Calculations on BaB₂SnO₆ (R-3) with PW91 yield a mean atomic volume of 13 Å³ per atom.
With r2SCAN, we obtain for La3Si2 (P4/mbm) a cell length a of 7.937 angstrom, a lattice parameter c of 4.483 angstrom, a density ρ of 5.562 g/cm³, a mean distance to the closest neighbouring atom of 2.909 angstrom, a minimum distance from Si to its nearest neighbors of 2.429 angstrom and a maximum first-shell Si–neighbour separation r_max of 2.429 angstrom. Experiment gives La3Si2 (P4/mbm) a = 7.87, c = 4.5 Å and a density of 5.633 g/cm³ (X-ray).
Calculations on 1T-HfSe2 (P-3m1) (-0.8% biaxial strain in the (0001) plane) with GW (G0W0 from PBE) yield a theoretical band gap of 0.8 eV. As measured, unstrained HfSe2 (P-3m1) has a band gap of 1.13 eV.
With MS2, we obtain for PbSe (Fm-3m) (at the lattice parameters of PbS) a modulus of rigidity (Hill average) of 35.64 GPa, a Hill-averaged Young's modulus of 93.22 GPa, a C11 of 209.9 GPa, a C12 of 16.38 GPa, a C44 of 15.47 GPa and a VRH Poisson's ratio of 0.308. In the lab, unstrained PbSe (Fm-3m) shows a shear modulus of 26.2 GPa (isotropic average of measured elastic constants), a Young's modulus of 64.3 GPa (polycrystal, PECS sintered, resonant ultrasound spectroscopy), a C44 of 15.9 GPa (300 K) and a Poisson's ratio of 0.29 (300 K, ultrasonic pulse-echo). In the lab, unstrained PbSe (rock salt, Fm-3m) shows a C11 of 123.7 GPa (298 K) and a C12 of 19.7 GPa (77.4 K).
With SevenNet-0 (machine-learned potential), we obtain for Sn₃Zr₂TiO₉ (Amm2) a minimum optical phonon frequency ω_min at the Γ point (imaginary modes negative) of -132.9 cm-1.
Calculations on SnSi₃O₈ (Immm) with r2SCAN yield a density ρ of 5.171 g/cm³, a mean distance to the closest neighbouring atom of 1.797 angstrom, a cell length a of 5.635 angstrom, a unit-cell parameter b of 6.039 angstrom, a lattice parameter c of 6.246 angstrom and an average distance from the Si site to its 6 nearest neighbors of 1.814 angstrom.
With PBE, we obtain for Ga5Al3N8 (Cm) (+1.2% biaxial strain in the (001) plane) a cell length a of 11.15 angstrom, a unit-cell parameter b of 6.444 angstrom, a lattice parameter c of 5.140 angstrom, a density ρ of 4.870 g/cm³, a mean distance to the closest neighbouring atom of 1.934 angstrom and a minimum distance from N to its nearest neighbors of 1.907 angstrom.
With BLYP, we obtain for Lu2FeGa8 (P4/mmm) a mean atomic volume of 19 Å³ per atom.
With PBEsol, we obtain for α-alane (AlH₃) (-1.5% equibiaxial strain in (10-10)) an energy difference ΔE with respect to the unstrained lattice of 1.635 meV/atom and a ⟨σ∥⟩ (tension positive) of -1.907 GPa.
With revPBE, we obtain for ZrSi₃Ge₄ (Amm2) (remark: doubtful) a DOS near EF (about ±0.2 eV) of 0.152 states/eV per atom.
Calculations on Zn₂NBr (Pnma) with HSE06@PBE yield a theoretical band gap of 3.1 eV. When Zn2NBr (Pna21) is measured, the band gap is 3.28 eV.
Calculations on Hf2ZrTiO8 (P2) (+0.8% uniaxial strain along [001]) with SevenNet-l3i5 (machine-learned potential) yield a mean atomic volume of 14 Å³ per atom.